Q: What does DFT-PBEsol give for Ga5Al3P4As4 [R3m] (+2% biaxial strain in the (10-10) plane, other dimensions held)?
A: The hole mass (harmonic mean over directions) is 0.176 m_e, the energy relative to the unstrained cell is 9.371 meV/atom and the mean in-plane stress, positive in tension is 3.463 GPa.

Task: estimate the DFT-PBE result for MgCd2Zn2S5 [R3m].
Answer: density 3.889 g/cm³, mean distance to the nearest neighbour 2.434 Å, lattice constant a 4.016 Å, lattice constant c 49.54 Å and mean distance from the S site to its 4 nearest neighbours 2.467 Å

Q: What does HSE06@PBE give for ZrSiC2 [P63mc]?
A: The theoretical band gap is 1.60 eV.

Q: What does LDA+SOC give for AgIn [P-6m2] (uniaxial [11-20] strain of +1.5%)?
A: The theoretical band gap is 0.00 eV.

Task: estimate the DFT (LDA) result for Zr2Se3S [Cm].
Answer: volume 22.8 Å³/atom

Q: What does DFT-PBEsol give for NbMoN2 [P-6m2] (under biaxial strain of +2% in the (0001) plane)?
A: The lattice constant a is 2.991 Å, the lattice constant c is 5.378 Å, the density is 8.645 g/cm³, the mean distance to the nearest neighbour is 2.182 Å, the shortest distance from Mo to its first shell of neighbours is 2.176 Å and the longest distance from Mo to its first shell of neighbours is 2.176 Å.

Q: What does DFT (LDA) give for AsTe [Fm-3m] (under biaxial strain of -1% in the (111) plane)?
A: The energy relative to the unstrained cell is 0.761 meV/atom and the mean in-plane stress, positive in tension is -0.638 GPa.

Q: What does DFT-PBE give for MoCoZn2 [P4/mmm] (shear strain of +4.5% between the [001] and [110] directions)?
A: The mean distance to the nearest neighbour is 2.563 Å, the shortest distance from Mo to its first shell of neighbours is 2.615 Å and the longest distance from Mo to its first shell of neighbours is 2.892 Å.

Q: What does DFT (r2SCAN) give for hexagonal FeGe [P6/mmm]?
A: The density of states within about 0.2 eV of the Fermi level is 0.519 states/eV per atom, the spin polarisation near the Fermi level is -1.00 % and the largest spin moment on one atom is 2.408 μB.
Experimentally, it has an ordered moment of 1.67 μB (hexagonal, for Fe, 4.2 K).

Task: estimate the DFT-PBEsol result for A15 V3Co (under biaxial strain of +1.6% in the (001) plane).
Answer: volume 12.5 Å³/atom

Q: What does DFT-PBE give for Al2AsP [P-4m2]?
A: The static permittivity is 11.0.

Task: estimate the MACE-MPA-0 (machine-learned potential) result for YBaCuRuO5 [P4mm].
Answer: elastic constant C44 28.77 GPa

Task: estimate the rev-vdW-DF2 result for Mn2Ge2Se3Te [Pm] (uniaxial [100] strain of -2.4%).
Answer: density of states within about 0.2 eV of the Fermi level 0.295 states/eV per atom, spin polarisation near the Fermi level -16.37 %, largest spin moment on one atom 4.251 μB, energy relative to the unstrained cell 2.591 meV/atom and uniaxial stress, positive in tension -1.563 GPa

Task: estimate the DFT-PBE result for HgSO4 [Pmn21].
Answer: energy of formation -0.99 eV/atom
As measured, it has a formation enthalpy of -704.2 kJ/mol (orthorhombic, 298 K).

Q: What does rev-vdW-DF2 give for LaIr3Si2 [P6/mmm] (at 5 GPa)?
A: The theoretical band gap is 0.00 eV.

Q: What does DFT-PBEsol give for AgLi2F3 [Immm] (at 4.5 GPa)?
A: The lattice constant a is 2.843 Å, the lattice constant b is 4.583 Å, the lattice constant c is 9.349 Å, the density is 4.872 g/cm³, the mean distance to the nearest neighbour is 1.967 Å and the mean distance from the Ag site to its 8 nearest neighbours is 2.486 Å.

Q: What does WC give for AlB2-type CaSi2 [P6/mmm]?
A: The density of states within about 0.2 eV of the Fermi level is 0.516 states/eV per atom.

Q: What does DFT-PBEsol give for Zn3S2Se [P-3m1]?
A: The density of states within about 0.2 eV of the Fermi level is 0.192 states/eV per atom.

Q: What does DFT-PBE give for NiCoO2 [R-3m] (remark: doubtful)?
A: The density of states within about 0.2 eV of the Fermi level is 0.407 states/eV per atom and the mean Fermi velocity is 2.424 10⁵ m/s.

Task: estimate the hybrid DFT (HSE06) result for InAlP2 [P-4m2] (uniaxial [110] strain of -0.5%).
Answer: theoretical band gap 2.29 eV
Measurements on Al0.5In0.5P (alloy, F-43m) find a smallest direct gap of 2.61 eV (film, 6e+17 carriers per cm³, p-type cladding layer in laser structure, photoreflectance).

Q: What does DFT-PBEsol give for CoAu3AgCd3 [P4mm] (uniaxial [001] strain of -2.4%)?
A: The net moment is 0.18 μB/atom.

Q: What does CHGNet 0.3.0+D3(BJ) (machine-learned potential) give for InS [P-6m2] (on the lattice of InSe) (remark: without LO-TO splitting)?
A: The top optical phonon is 199 cm-1.
Experimentally, unstrained InS (Pnnm) has a highest zone-centre phonon of 317.6 cm⁻¹ (single crystal, 300 K, Raman scattering).

Task: estimate the DFT (LDA) result for Zn4HgS5 [I-4m2].
Answer: theoretical band gap 0.93 eV

Task: estimate the rev-vdW-DF2 result for 2H-WSe2 (at 6 GPa).
Answer: lowest optical phonon at the zone centre (negative if imaginary) 36.67 cm⁻¹

Q: What does vdW-DF2 give for RuNiBi2 [P-3m1]?
A: The density of states within about 0.2 eV of the Fermi level is 0.904 states/eV per atom.

Task: estimate the DFT-PBEsol result for ZnGaAlSe4 [I-4] (remark: without LO-TO splitting).
Answer: top optical phonon 365 cm-1

Q: What does DFT (r2SCAN) give for CuAu-ordered GaAlN2 [P-4m2]?
A: The volume is 10.9 Å³/atom.

Task: estimate the DFT (LDA) result for SnHfS4 [P-3m1].
Answer: hole mass (harmonic mean over directions) 0.688 m_e

Task: estimate the DFT-PBE result for Sr2PtO2S2 [Imm2].
Answer: energy of formation -1.42 eV/atom

Q: What does PBE+U give for GdFe6Si6 [P6/mmm]?
A: The volume is 12.8 Å³/atom.

Task: estimate the DFT-PBE result for ZnZrO3 [R3c].
Answer: density 5.634 g/cm³, mean distance to the nearest neighbour 2.027 Å, lattice constant a 5.356 Å, lattice constant c 14.56 Å and mean distance from the Zr site to its 3 nearest neighbours 2.069 Å

Q: What does vdW-DF give for Co2Ag3Cu11 [P3m1] (remark: doubtful: it includes the strain energy of another functional's geometry)?
A: The energy of formation is 0.28 eV/atom.